Simulation summary

* strontium aluminum phosphide (SrAl₂P₂) (P6₃/mmc, No. 194): optPBE-vdW volume 23.2 Å³ per atom
* indium copper antimonide (InCuSb) (F-43m, No. 216): BEEF-vdW volume 23.5 Å³ per atom
* Zn₂Pb₂BiAsSb₂ (P1, No. 1): PET-MAD-S 1.6 (machine-learned potential) energy of formation -0.02 eV per atom
* Hg₃ZnSe₂Te₂ (R3m, No. 160): PET-OMat-S (machine-learned potential) lowest optical phonon at the zone centre (negative if imaginary) 18.76 cm⁻¹
* SiP (P-3m1, No. 164), +2% biaxial strain in the (0001) plane, other dimensions held: MGGAC calculated smallest direct gap 2.444 eV [observed: unstrained SiP (Cmc21): band gap = 1.71 eV]
* CsAg3Se2 (P-3m1): DFT (PBEsol) mean electron mass 0.41 electron masses
* magnesium beryllium zinc selenide (MgBeZn₂Se₄) (P3m1, No. 156): DFT (r2SCAN) lowest optical phonon at the zone centre (negative if imaginary) 43.71 cm⁻¹, mean electronic relative permittivity 5.554, long-wavelength refractive index (mean over directions) 2.357, birefringence (extraordinary less ordinary index) 0.008
* Sc6Ga2C (Fm-3m): SCAN+rVV10 (remark: doubtful: the average over energy may be far from the value at the Fermi level itself, and can even change the other way) density of states within about 0.2 eV of the Fermi level 0.829 states/eV per atom
* Cu₂Te₂Se (C2/m, No. 12), on the lattice of Ag2Te2Se: hybrid DFT (HSE06) calculated band gap 0.00 eV
* Rb₂SiF₂Cl₄ (C2/m, No. 12): hybrid DFT (HSE06) density 2.664 g/cm³, mean distance to the nearest neighbour 2.249 Å, lattice constant a 11.62 Å, lattice constant b 7.119 Å, lattice constant c 7.064 Å, β of the conventional cell 126.1 °
* Al₃As₃Si₃Se₂S (P31m, No. 157): rev-vdW-DF2 volume 23.8 Å³ per atom
* barium lead selenide (BaPbSe₂) (P4/mmm, No. 123): AFQMC cohesive energy 4.069 eV/atom
* rubidium tin phosphide (Rb₄SnP₂) (R-3m, No. 166): DFT (r2SCAN) density of states within about 0.2 eV of the Fermi level 1.178 states/eV per atom
* Hf₂SSe₃ (C2/m, No. 12): rVV10 lattice constant a 13.88 Å, lattice constant b 3.763 Å, lattice constant c 13.02 Å, density 6.889 g/cm³, mean distance to the nearest neighbour 2.644 Å, β of the conventional cell 117.5 °
* gallium aluminum nitride (GaAlN₂) (P4/nmm, No. 129): sX-LDA calculated smallest direct gap 3.274 eV
* intermetallic MnNi₃Ga₂ (P-3m1, No. 164): DFT (r2SCAN) lattice constant a 4.069 Å, lattice constant c 5.028 Å, density 8.533 g/cm³, mean distance to the nearest neighbour 2.455 Å